Simulation summary

Au (space group Fm3̄m) was studied in r2SCAN, where its average linear thermal expansion coefficient at 300 K equals 18.8 ×10⁻⁶ K⁻¹, its fully quasi-harmonic thermal expansion coefficient at 300 K equals 23.0 ×10⁻⁶ K⁻¹, its thermodynamic Gruneisen parameter (300 K) equals 3.64, its thermal pressure coefficient at 300 K equals 8.5 MPa/K, its zero-point volume expansion equals 0.32 % of volume and its V(300 K) equals 17.84 Å3/atom. Experiment gives it a linear thermal expansion coefficient of 13.9 10⁻⁶/K (298 K), a Grüneisen parameter of 3.05 (at normal volume (V/V0 = 1)) and a volume of 16.96 Å³/atom (diffraction).
Within r2SCAN, rhombohedral perovskite LaGaO₃ is found to have an average linear thermal expansion coefficient at 300 K of 9.4 ×10⁻⁶ K⁻¹, a linear thermal expansivity α averaged over the range 300–1000 K of 10.8 ×10⁻⁶ K⁻¹, a fully quasi-harmonic thermal expansion coefficient at 300 K of 10.0 ×10⁻⁶ K⁻¹, a thermodynamic Gruneisen parameter (300 K) of 1.82, a thermal pressure coefficient at 300 K of 5.1 MPa/K and a zero-point volume expansion of 0.72 % of volume. As measured, LaGaO3 (orthorhombic, Pnma) has a linear thermal expansion coefficient of 10.6 10⁻⁶/K (single crystal).
Within r2SCAN, Zr₅Te₄ (space group I4/m) is found to have an average linear thermal expansion coefficient at 300 K of 10.9 ×10⁻⁶ K⁻¹, a linear thermal expansivity α averaged over the range 300–1000 K of 11.4 ×10⁻⁶ K⁻¹, a fully quasi-harmonic thermal expansion coefficient at 300 K of 11.5 ×10⁻⁶ K⁻¹, an electronic thermal expansion coefficient α_el of 0.1 ×10⁻⁶ K⁻¹, a thermodynamic Gruneisen parameter (300 K) of 1.47 and a thermal pressure coefficient at 300 K of 2.3 MPa/K.
Within r2SCAN, SrPdIn₂ (space group Cmcm) is found to have an average linear thermal expansion coefficient at 300 K of 18.0 ×10⁻⁶ K⁻¹, a fully quasi-harmonic thermal expansion coefficient at 300 K of 20.0 ×10⁻⁶ K⁻¹, an electronic thermal expansion coefficient α_el of 0.1 ×10⁻⁶ K⁻¹, a thermodynamic Gruneisen parameter (300 K) of 1.54, a thermal pressure coefficient at 300 K of 2.5 MPa/K and a zero-point volume expansion of 0.39 % of volume.
Within r2SCAN, Ag₂Al₂Se₃S (space group C2) is found to have an average linear thermal expansion coefficient at 300 K of 6.3 ×10⁻⁶ K⁻¹, a linear thermal expansivity α averaged over the range 300–1000 K of 7.0 ×10⁻⁶ K⁻¹, a fully quasi-harmonic thermal expansion coefficient at 300 K of 6.5 ×10⁻⁶ K⁻¹, a thermodynamic Gruneisen parameter (300 K) of 0.66, a thermal pressure coefficient at 300 K of 1.1 MPa/K and a zero-point volume expansion of 0.45 % of volume.
LaMg₂Pd (space group Cmcm) was studied in r2SCAN, where its average linear thermal expansion coefficient at 300 K equals 14.6 ×10⁻⁶ K⁻¹, its fully quasi-harmonic thermal expansion coefficient at 300 K equals 15.6 ×10⁻⁶ K⁻¹, its electronic thermal expansion coefficient α_el equals 0.1 ×10⁻⁶ K⁻¹, its thermodynamic Gruneisen parameter (300 K) equals 1.44, its thermal pressure coefficient at 300 K equals 2.4 MPa/K and its zero-point volume expansion equals 0.48 % of volume.
ZnSnSb2 (space group I-42d) was studied in r2SCAN+rVV10, where its average linear thermal expansion coefficient at 300 K equals 6.8 ×10⁻⁶ K⁻¹, its linear thermal expansivity α averaged over the range 300–1000 K equals 7.1 ×10⁻⁶ K⁻¹, its fully quasi-harmonic thermal expansion coefficient at 300 K equals 7.0 ×10⁻⁶ K⁻¹, its thermodynamic Gruneisen parameter (300 K) equals 0.78, its thermal pressure coefficient at 300 K equals 1.0 MPa/K and its zero-point volume expansion equals 0.30 % of volume.
Within r2SCAN+rVV10, beta-SeO₂ is found to have an average linear thermal expansion coefficient at 300 K of 29.0 ×10⁻⁶ K⁻¹, a thermodynamic Gruneisen parameter (300 K) of 0.98, a thermal pressure coefficient at 300 K of 2.2 MPa/K, a zero-point volume expansion of 1.06 % of volume, a V(300 K) of 14.35 Å3/atom and a crystal density (300 K) of 4.28 g cm⁻³. When SeO2 (P42/mbc) is measured, the volume is 14.75 Å³/atom (286 K, diffraction). When SeO2 (selenolite, tetragonal, P42/mbc) is measured, the density is 4.161 g/cm³ (299 K, X-ray diffraction).
Ni2Zn3Si (space group Fd-3m) was studied in r2SCAN, where its average linear thermal expansion coefficient at 300 K equals 14.0 ×10⁻⁶ K⁻¹, its linear thermal expansivity α averaged over the range 300–1000 K equals 14.9 ×10⁻⁶ K⁻¹, its fully quasi-harmonic thermal expansion coefficient at 300 K equals 15.2 ×10⁻⁶ K⁻¹, its electronic thermal expansion coefficient α_el equals 0.1 ×10⁻⁶ K⁻¹, its thermodynamic Gruneisen parameter (300 K) equals 2.01 and its thermal pressure coefficient at 300 K equals 6.2 MPa/K.
Within r2SCAN, Ga₄As₃N (space group P4̄3m) is found to have an average linear thermal expansion coefficient at 300 K of 7.2 ×10⁻⁶ K⁻¹, a linear thermal expansivity α averaged over the range 300–1000 K of 8.1 ×10⁻⁶ K⁻¹, a fully quasi-harmonic thermal expansion coefficient at 300 K of 7.5 ×10⁻⁶ K⁻¹, a thermodynamic Gruneisen parameter (300 K) of 0.98, a thermal pressure coefficient at 300 K of 1.9 MPa/K and a zero-point volume expansion of 0.49 % of volume.
Mn3Al9Si (space group P63/mmc) was studied in r2SCAN, where its average linear thermal expansion coefficient at 300 K equals 11.9 ×10⁻⁶ K⁻¹, its linear thermal expansivity α averaged over the range 300–1000 K equals 13.0 ×10⁻⁶ K⁻¹, its fully quasi-harmonic thermal expansion coefficient at 300 K equals 12.6 ×10⁻⁶ K⁻¹, its electronic thermal expansion coefficient α_el equals -0.1 ×10⁻⁶ K⁻¹, its thermodynamic Gruneisen parameter (300 K) equals 1.60 and its thermal pressure coefficient at 300 K equals 4.1 MPa/K.
Bi₄In₂S₉ (space group P3̄c1) was studied in r2SCAN+rVV10, where its average linear thermal expansion coefficient at 300 K equals 10.0 ×10⁻⁶ K⁻¹, its linear thermal expansivity α averaged over the range 300–1000 K equals 10.5 ×10⁻⁶ K⁻¹, its fully quasi-harmonic thermal expansion coefficient at 300 K equals 10.5 ×10⁻⁶ K⁻¹, its thermodynamic Gruneisen parameter (300 K) equals 1.41, its thermal pressure coefficient at 300 K equals 2.2 MPa/K and its zero-point volume expansion equals 0.40 % of volume.
ZrNi₂Al₅ (space group I4/mmm) was studied in r2SCAN, where its average linear thermal expansion coefficient at 300 K equals 10.6 ×10⁻⁶ K⁻¹, its linear thermal expansivity α averaged over the range 300–1000 K equals 11.6 ×10⁻⁶ K⁻¹, its fully quasi-harmonic thermal expansion coefficient at 300 K equals 11.1 ×10⁻⁶ K⁻¹, its electronic thermal expansion coefficient α_el equals 0.1 ×10⁻⁶ K⁻¹, its thermodynamic Gruneisen parameter (300 K) equals 1.60 and its thermal pressure coefficient at 300 K equals 4.1 MPa/K.
FeCo3 (space group Fm-3m) was studied in r2SCAN, where its average linear thermal expansion coefficient at 300 K equals 8.7 ×10⁻⁶ K⁻¹, its linear thermal expansivity α averaged over the range 300–1000 K equals 9.4 ×10⁻⁶ K⁻¹, its fully quasi-harmonic thermal expansion coefficient at 300 K equals 9.0 ×10⁻⁶ K⁻¹, its electronic thermal expansion coefficient α_el equals 0.1 ×10⁻⁶ K⁻¹, its thermodynamic Gruneisen parameter (300 K) equals 1.48 and its thermal pressure coefficient at 300 K equals 5.1 MPa/K.
MnCoGe (space group P3m1) was studied in r2SCAN, where its average linear thermal expansion coefficient at 300 K equals 11.1 ×10⁻⁶ K⁻¹, its linear thermal expansivity α averaged over the range 300–1000 K equals 11.7 ×10⁻⁶ K⁻¹, its fully quasi-harmonic thermal expansion coefficient at 300 K equals 11.8 ×10⁻⁶ K⁻¹, its thermodynamic Gruneisen parameter (300 K) equals 1.32, its thermal pressure coefficient at 300 K equals 4.0 MPa/K and its zero-point volume expansion equals 0.50 % of volume.
YSc₃O₆ (space group Ia3̄) was studied in r2SCAN, where its average linear thermal expansion coefficient at 300 K equals 7.1 ×10⁻⁶ K⁻¹, its linear thermal expansivity α averaged over the range 300–1000 K equals 8.5 ×10⁻⁶ K⁻¹, its fully quasi-harmonic thermal expansion coefficient at 300 K equals 7.3 ×10⁻⁶ K⁻¹, its thermodynamic Gruneisen parameter (300 K) equals 1.43, its thermal pressure coefficient at 300 K equals 3.6 MPa/K and its zero-point volume expansion equals 0.73 % of volume.